tetragonal P2 Sc1 Ti1 (I41/amd, No. 141) was studied in PBEsol+DMFT, where its maximum dynamically screened moment of a d shell in the paramagnetic state equals 0.170 μ_B, its largest unscreened (instantaneous) d-shell local moment equals 1.585 μ_B and its effective mass enhancement equals 1.159.
Within HSE12, tetragonal Al1 Co1 Pt2 (P4/mmm, No. 123) is found to have a lowest optical phonon frequency at Γ (imaginary shown as negative) of 102.1 cm⁻¹.
rhombohedral Pb3 S2 Se3 Sn2 (R3m, No. 160) ((11-20)-plane biaxial strain: -1.5%) was studied in HISS+SOC, where its energy difference ΔE with respect to the unstrained lattice equals 6.376 meV/atom and its average in-plane normal stress (+ tensile, − compressive) equals -0.533 GPa.
YNi4In (F-43m) was studied in DFT-PBEsol (remark: without LO-TO splitting), where its maximum zone-center phonon frequency (no LO-TO splitting) equals 303 cm⁻¹.
Within N12, double perovskite Ba2ScSbO6 (+2.25% (001) biaxial strain, out-of-plane dimension fixed) is found to have an energy difference ΔE with respect to the unstrained lattice of 13.90 meV/atom and an average in-plane normal stress (+ tensile, − compressive) of 7.196 GPa.
Within DFT (LDA), orthorhombic Nb3 Pt2 Ta3 (Pmm2, No. 25) is found to have a ΔE_f of -0.41 eV per atom.
thiogallate-type CdAl2Se4 was studied in DFT (r2SCAN) (remark: without LO-TO splitting), where its maximum zone-center phonon frequency (no LO-TO splitting) equals 373 cm⁻¹.
Within DFT-PBEsol, monoclinic Cs2 F4 O2 Os1 (C2/m, No. 12) (-1.2% uniaxial deformation along [001]) is found to have a calculated min. direct gap of 1.186 eV.
Within SCAN, orthorhombic Al1 Mn1 Si1 (Pnma, No. 62) is found to have a calculated min. direct gap of 1.183 eV.
monoclinic Al2 Cu1 Ni1 Pt1 (Cm, No. 8) was studied in DFT (r2SCAN), where its volume per atom equals 14.4 Å3/atom.
Within DFT (LDA), hexagonal Ba1 La1 (P-6m2, No. 187) (remark: doubtful) is found to have an avg. Fermi velocity v_F of 2.591 10⁵ m/s.
hexagonal Be1 O1 (P63/m, No. 176) (at 4.5 GPa) was studied in DFT (r2SCAN), where its volume per atom equals 7.9 Å3/atom. Experiment gives Be1 O1 (P63mc) at ambient pressure a volume of 6.90 Å³/atom (diffraction).